Calculated properties

Crystal, Space group, Case, experimental value, Functional, Remark, Result
rubidium hydrosulfide, #63, in the KHS lattice, -, HSE06, -, ⟨dNN⟩ 1.956 Å; avg. NN distance at the Rb site (12 neighbors) 3.344 Å
Zr2AlSi2, C2/c, -, -, r²SCAN, -, cell length a 9.285 Å; length of lattice vector b 5.233 Å; lattice parameter c 7.253 Å; theoretical density 5.188 g/cm³; ⟨dNN⟩ 2.585 Å; β (conventional cell) 105.2 deg
In3Ga3Sb5As, P3m1, -, -, PET-OMat-S (machine-learned potential), -, "softest optical mode frequency at q = 0 (negative if unstable) 23.88 1/cm; lattice thermal conductivity (κxx + κyy + κzz)/3 at room temperature 7.319 W/mK; κL (⊥ c, 300 K) 7.829 W/mK; c-axis component of the lattice thermal conductivity tensor at room temperature 6.298 W/mK; mean κ_lat of the monoisotopic crystal at room temperature 7.370 W/mK"
CaPt2GaSi, #107, -, -, PET-OMat-S (machine-learned potential), without LO-TO splitting, top zone-centre optical mode 361 1/cm
γ-iron disilicide, -, -, -, r2SCAN+rVV10, -, density of states within about 0.2 eV of the Fermi energy 0.840 states/eV per atom; mean carrier speed at the Fermi energy 4.283 10⁵ m/s
Sb2SiO5, #36, -, -, MACE-MPA-0+D3(BJ) (machine-learned potential), -, Voigt–Reuss–Hill shear modulus 39.04 GPa; modulus of elasticity (Hill average) 99.84 GPa; maximum zone-centre phonon frequency ω_max of the modelled cell 1014 1/cm; Poisson's ratio (Hill) 0.279; longitudinal wave velocity of the polycrystalline aggregate 4.882 km/s; transverse acoustic velocity vT in polycrystalline form 2.704 km/s
VSnS3Se, #6, -, -, LDA, doubtful: it relaxed to a cell whose proportions differ from the given one's by over 8%, density of states within about 0.2 eV of the Fermi energy 0.560 states/eV per atom; max. atomic spin moment ms 0.000 μB
ordered BaSe0.25Te0.75, #65, -, -, r²SCAN, -, directionally averaged hole effective mass (harmonic mean) 0.458 m0
Cs2HgSe2, #139, -, -, LDA, doubtful: it includes the strain energy of another functional's geometry, heat of formation -0.85 eV/atom
vacancy-ordered double perovskite Rb2SnCl6, Fm-3m, -, "highest zone-centre phonon = 318.2 cm⁻¹ (single crystal, 295 K, Raman)", LDA, without LO-TO splitting, top zone-centre optical mode 316 1/cm
Ag3SbS2Te2, #5, -, -, TPSSh, -, calculated E_gap 0.58 eV
SrScCuTe3, #11, -, -, PBEsol, -, Voigt–Reuss–Hill shear modulus 21.86 GPa; modulus of elasticity (Hill average) 55.92 GPa; Poisson's ratio (Hill) 0.279; longitudinal wave velocity of the polycrystalline aggregate 3.510 km/s; transverse acoustic velocity vT in polycrystalline form 1.943 km/s; elastic-constant Debye temperature TD 213.1 K
1T-TiTe2, P-3m1, -, volume = 26.76 Å³/atom (diffraction), vdW-DF2, -, volume per atom 31.4 Å³ per atom
LiZrSe2, #164, -, -, r²SCAN, -, cell length a 3.746 Å; lattice parameter c 6.662 Å; theoretical density 5.253 g/cm³; ⟨dNN⟩ 2.729 Å; mean interatomic distance between zirconium and its 6 nearest neighbouring atoms 2.731 Å
Sc4Co, I4/m, +0.5% biaxial strain in the (100) plane, -, r²SCAN, -, volume per atom 21.0 Å³ per atom
In2Ga5N4As3, #8, -, -, AM05, -, density of states within about 0.4 eV of the Fermi energy 0.075 states/eV per atom